Simulation summary

## Ti2Sn3Se10 in C2/m
r2SCAN+D3(BJ) results
formation energy: -0.73 eV atom⁻¹

## HfTiGe2Si2 in F222, No. 22
PET-OMat-S (machine-learned potential) results
formation energy: -0.43 eV atom⁻¹

## epsilon-GaTe in P-6m2, sheet, 1 layer
PET-OMat-S+D3(BJ) (machine-learned potential) results
formation energy: -0.24 eV atom⁻¹

## Al3GaN4 in P63mc, No. 186
PBEsol results
remark: doubtful: it includes the strain energy of another functional's geometry
formation energy: -1.42 eV atom⁻¹

## MgCdZn8Se10 in Pm, No. 6
r2SCAN+rVV10 results
formation energy: -0.86 eV atom⁻¹

## MgCd3O4 in P-43m, No. 215
RPBE results
formation energy: -1.45 eV atom⁻¹

## monoclinic Li2ZrO3 in C2/c
BLYP results
remark: doubtful: it includes the strain energy of another functional's geometry
formation energy: -2.97 eV atom⁻¹
lab value: formation enthalpy -1762 kJ/mol (298 K, Kubaschewski's thermochemical tables)

## In8PN3As4 in R3m, No. 160
PBE results
remark: doubtful: it includes the strain energy of another functional's geometry
formation energy: 0.04 eV atom⁻¹